Relaxed structures from a DFT study of Ca on La's site in La2O3 (Ia-3)

They can include metastable forms and reference structures, such as a clean host or a free molecule. Learned potentials proposed many of the starting structures, and made any amorphous part.

A periodic cell (CaLa31O48, net moment 1 μB), relaxed in DD-RSH-CAM:
80
Lattice="0 0 -11.3787 0 11.3787 0 11.3787 0 0" pbc="T T T"
La 2.852 3.17 -11.367
La 5.69 5.679 -11.377
La 5.65 0.009 -11.348
O 4.145 1.508 -10.253
O 7.259 4.225 -10.229
O 1.558 7.216 -10.201
O 9.86 9.904 -10.214
O 10.221 1.567 -9.945
O 1.163 4.13 -9.926
O 6.844 7.27 -9.927
O 4.46 9.789 -9.929
O 7.161 1.155 -9.804
O 4.216 4.543 -9.803
O 9.902 6.834 -9.788
O 1.509 10.339 -9.603
La 5.664 2.823 -8.877
La 11.308 8.44 -8.834
Ca 3.318 0.075 -8.452
La 2.502 5.693 -8.536
La 8.168 5.681 -8.525
La 8.879 11.371 -8.543
La 0.026 2.824 -8.204
La 5.647 8.565 -8.198
O 1.474 1.155 -7.289
O 9.915 4.522 -7.273
O 4.207 6.853 -7.273
O 7.16 10.217 -7.286
O 6.855 4.116 -7.156
O 10.213 9.776 -7.166
O 4.57 1.596 -7.138
O 1.133 7.25 -7.15
O 9.806 1.449 -6.873
O 1.588 4.219 -6.868
O 7.257 7.156 -6.852
O 4.148 9.892 -6.795
La 2.851 2.475 -5.729
La 8.533 3.177 -5.704
La 0.004 5.669 -5.686
La 5.681 5.688 -5.699
La 2.852 8.214 -5.701
La 8.526 8.872 -5.692
La 0.037 11.371 -5.724
La 5.673 11.374 -5.713
O 7.274 1.471 -4.522
O 4.101 4.221 -4.534
O 9.801 7.151 -4.527
O 1.577 9.909 -4.503
O 1.159 1.572 -4.236
O 10.207 4.104 -4.228
O 4.524 7.268 -4.225
O 6.866 9.794 -4.221
O 4.218 1.156 -4.105
O 7.15 4.528 -4.118
O 1.458 6.848 -4.105
O 9.917 10.212 -4.112
La 5.684 2.84 -3.196
La 11.373 8.53 -3.188
La 2.505 0.005 -2.855
La 8.177 0 -2.859
La 3.183 5.68 -2.867
La 8.865 5.689 -2.856
La 0.006 2.861 -2.528
La 5.706 8.539 -2.525
O 9.918 1.156 -1.586
O 1.454 4.535 -1.6
O 7.149 6.854 -1.584
O 4.224 10.194 -1.592
O 6.848 1.584 -1.463
O 4.52 4.117 -1.47
O 10.203 7.266 -1.463
O 1.17 9.798 -1.411
O 1.557 1.466 -1.179
O 9.799 4.227 -1.172
O 4.09 7.176 -1.155
O 7.275 9.909 -1.163
La 11.318 0.045 -0.088
La 8.508 2.515 -0.002
La 0.001 5.681 -0.02
La 8.517 8.196 -0.009
La 2.907 8.834 -0.046

A periodic cell (CaLa31O48, charge +2, net moment 1 μB), relaxed in DD-RSH-CAM with forces of up to 0.15 eV/Å left:
80
Lattice="0 0 -11.3787 0 11.3787 0 11.3787 0 0" pbc="T T T"
La 5.684 5.681 -11.376
La 11.349 5.725 -11.375
La 0.012 0.018 -11.336
O 7.294 4.263 -10.186
O 1.596 7.158 -10.247
O 9.799 9.93 -10.222
O 4.045 0.451 -10.06
O 7.103 1.185 -9.871
O 10.212 1.587 -9.922
O 1.142 4.132 -9.941
O 6.75 7.367 -9.93
O 4.218 4.303 -9.795
O 9.886 6.868 -9.814
O 1.488 10.163 -9.769
O 4.405 10.61 -9.845
La 0.012 8.546 -8.857
La 5.764 2.859 -8.758
La 2.5 5.665 -8.533
La 8.216 5.703 -8.54
La 8.869 11.374 -8.536
La 11.367 2.847 -8.189
La 5.74 8.478 -8.07
Ca 2.906 11.269 -8.113
O 9.895 4.544 -7.285
O 4.24 6.81 -7.284
O 7.151 10.204 -7.284
O 1.384 1.196 -7.189
O 4.467 1.565 -7.194
O 6.848 4.098 -7.173
O 1.175 7.244 -7.17
O 10.212 9.822 -7.164
O 9.768 1.474 -6.866
O 1.574 4.23 -6.875
O 7.224 7.181 -6.871
O 4.116 9.831 -6.818
La 11.362 0.022 -5.678
La 2.83 2.511 -5.709
La 8.551 3.192 -5.69
La 0.001 5.685 -5.701
La 5.672 5.673 -5.671
La 2.833 8.177 -5.688
La 8.553 8.877 -5.692
La 5.66 11.375 -5.723
O 7.269 1.474 -4.573
O 4.112 4.233 -4.535
O 9.8 7.152 -4.537
O 1.586 9.916 -4.532
O 1.18 1.569 -4.184
O 10.223 4.097 -4.223
O 4.534 7.257 -4.217
O 6.873 9.81 -4.246
O 4.229 1.157 -4.113
O 7.151 4.536 -4.128
O 1.454 6.84 -4.101
O 9.924 10.2 -4.133
La 5.688 2.866 -3.234
La -0.001 8.52 -3.198
La 8.286 0.029 -2.975
La 2.526 0.009 -2.872
La 3.188 5.711 -2.86
La 8.869 5.694 -2.856
La 11.373 2.842 -2.53
La 5.701 8.506 -2.539
O 9.96 1.181 -1.59
O 7.132 6.839 -1.565
O 6.931 1.642 -1.534
O 4.507 4.108 -1.47
O 1.485 4.523 -1.548
O 10.204 7.279 -1.472
O 1.19 9.759 -1.45
O 4.295 10.207 -1.506
O 9.813 4.244 -1.176
O 7.367 9.935 -1.249
O 1.657 1.451 -1.116
O 4.096 7.168 -1.144
La 5.985 0.034 -0.284
La 2.736 3.281 -0.087
La 2.738 8.885 -0.055
La 8.598 2.567 -0.003
La 8.554 8.195 -0.007
